Calculated properties

Task: estimate the PET-OMAD-S+D3(BJ) (machine-learned potential) result for HfZrCl8 in P2 (+0.5% biaxial strain in the (001) plane).
Answer: volume 25.7 Å³/atom

Task: estimate the AM05 result for simple cubic Bi in Pm-3m.
Answer: volume 33.6 Å³/atom
In experiments on Bi (R-3m), the volume is 35.39 Å³/atom (diffraction).

Q: What does DFT-PBE give for SiGe2 in P-3m1?
A: The formation energy is 0.02 eV/atom.

Q: What does DFT (r2SCAN) give for EuMg in Pm-3m, cubic (-2% uniaxial strain along [001]) (remark: doubtful)?
A: The density of states within about 0.2 eV of the Fermi level is 1.512 states/eV per atom and the spin polarisation near the Fermi level is 52.08 %.

Task: estimate the DFT-PBEsol result for NiCu3 in Cmme.
Answer: density 9.300 g/cm³, mean distance to the nearest neighbour 2.418 Å, lattice constant a 2.674 Å, lattice constant b 4.078 Å, lattice constant c 16.33 Å and mean distance from the Ni site to its 14 nearest neighbours 2.578 Å

Task: estimate the rigid-ion Morse (force field) result for ordered Sn<sub>0.75</sub>Ge<sub>0.25</sub>O<sub>2</sub> in P2, monoclinic (+2% uniaxial strain along [010], other dimensions held).
Answer: energy relative to the unstrained cell 4.812 meV/atom and uniaxial stress, positive in tension 6.734 GPa

Q: What does DFT-PBEsol give for HgZnSe2 in P3m1 (remark: without LO-TO splitting)?
A: The highest zone-center phonon is 209 cm-1.

Q: What does DFT-PBE give for SnCdSi<sub>2</sub>O<sub>7</sub> in C2, monoclinic?
A: The lattice constant a is 6.849 Å, the lattice constant b is 8.627 Å, the lattice constant c is 4.711 Å, the density is 4.882 g/cm³, the mean distance to the nearest neighbour is 1.731 Å and the β of the conventional cell is 102.6 °.

Q: What does PET-OMat-S (machine-learned potential) give for CoFe<sub>4</sub> in Fmmm, orthorhombic (+1.5% uniaxial strain along [100])?
A: The energy relative to the unstrained cell is 1.145 meV/atom and the uniaxial stress, positive in tension is 2.096 GPa.

Task: estimate the DFT (LDA) result for Ba2ZrSnO6 in P4/mmm (at 8 GPa).
Answer: elastic constant C33 402.4 GPa, elastic constant C44 98.03 GPa, Poisson's ratio (Hill average) 0.267, longitudinal speed of sound in a polycrystal 7.067 km/s, transverse speed of sound in a polycrystal 3.986 km/s and elastic Debye temperature 555.5 K

Q: What does AM05 give for zinc-blende GaP?
A: The Poisson's ratio (Hill average) is 0.233, the Vickers hardness (empirical estimate) is 8.155 GPa, the longitudinal speed of sound in a polycrystal is 6.162 km/s, the transverse speed of sound in a polycrystal is 3.636 km/s and the elastic Debye temperature is 438.5 K.
In the lab, it shows a Poisson's ratio of 0.31 (single crystal), a hardness of 940 kgf/mm² (zincblende), a longitudinal speed of sound of 6.32 km/s (298 K), a transverse speed of sound of 3.75 km/s and a Debye temperature of 450 K (zincblende).

Task: estimate the r²SCAN+D3(BJ) result for LiOH in P4/nmm, tetragonal (-1% biaxial strain in the (001) plane).
Answer: volume 8.1 Å³/atom
In the lab, unstrained LiOH (P4/nmm) shows a volume of 9.08 Å³/atom (diffraction).

Task: estimate the DFT (LDA) result for Cu<sub>3</sub>Sr<sub>2</sub>O<sub>4</sub>Cl<sub>2</sub> in I4/mmm, tetragonal.
Answer: formation energy -1.75 eV/atom

Q: What does DFT (r2SCAN) give for ordered Si<sub>0.625</sub>Ge<sub>0.375</sub> in P-43m, cubic?
A: The lowest optical phonon at the zone centre (negative if imaginary) is 111.3 cm⁻¹.

Q: What does vdW-DF give for MnFeSSe in R3m, rhombohedral (-2.4% biaxial strain in the (10-10) plane)?
A: The magnetic moment is 1.25 μB/atom.

Q: What does DFT-PBE give for ordered CdS<sub>0.5</sub>Te<sub>0.5</sub> in P4/mmm, tetragonal?
A: The volume is 24.8 Å³/atom.